Simulation summary

Compound, Space group, System, Functional, Mean atomic volume [Å³ per atom], measured
Pd5GeP, P4/mmm, -, r2SCAN+rVV10+SOC, 14.7, -
YVO4, I41/amd, -, GGA-PBEsol, 13.1, volume 13.28 Å³/atom (diffraction)
wurtzite beryllium oxide, "P6₃mc, hexagonal", -1.5% biaxial strain in the (11-20) plane, DFT-LDA, 6.6, unstrained BeO (P63mc): volume 6.90 Å³/atom (diffraction)
PdPtSb₂, "P3̄m1, trigonal", -, vdW-DF2, 23.9, -
SrZnAgSn₂, "I4̄m2, tetragonal", -, PBEsol+D3(BJ), 23.2, -
BaSrBiBr, "R3̄m, rhombohedral", -, r²SCAN, 42.5, -
PdPt₃Ag₂S₆, "C2/m, monoclinic", -, MACE-MPA-0 (machine-learned potential), 19.4, -
CaPbF6, Fm-3m, at 4 GPa, DFT-LDA, 18.0, -